## cubic double perovskite Ba2MgWO6
CHGNet 0.3.0 (machine-learned potential) results
volume per atom: 14 Å³/atom
measured: volume = 13.32 Å³/atom (diffraction)

## CoNiAl2 (Cmmm)
MEAM (force field) results
remark: doubtful: it relaxed to a cell whose proportions differ from the given one's by over 8%
volume per atom: 12 Å³/atom

## YRe2SiC (Cmcm, orthorhombic), -1% isotropic strain within the (001) plane
PBE results
volume per atom: 16 Å³/atom

## CsSbI4 (Cmmm, orthorhombic)
r2SCAN results
volume per atom: 55 Å³/atom

## Zr4Fe6AlSb (P-3m1, trigonal), AFM, alternating (0001) planes
PBEsol results
volume per atom: 15 Å³/atom

## tetragonal GeO2, -0.5% isotropic strain within the (001) plane
PBE results
volume per atom: 10 Å³/atom
measured: unstrained GeO2 (P42/mnm): volume = 9.26 Å³/atom (diffraction)

## GeSiO4 (P1), C2 order with 75% unlike pairs
rigid-ion Morse (force field) results
volume per atom: 18 Å³/atom

## GaSi2VO8 (I-4m2, tetragonal)
PBE results
volume per atom: 10 Å³/atom

## HfTi5C3N3 (Pm)
GFN1-xTB (tight binding) results
volume per atom: 10 Å³/atom

## CsCl-type MgAu
PET-OMat-S (machine-learned potential) results
volume per atom: 18 Å³/atom
measured: volume = 17.48 Å³/atom (diffraction)

## CoNiRuSi6 (Imm2, orthorhombic)
revPBE results
volume per atom: 14 Å³/atom

## Ge3SiO8 (C2/m)
PET-OMat-S+D3(BJ) (machine-learned potential) results
volume per atom: 9 Å³/atom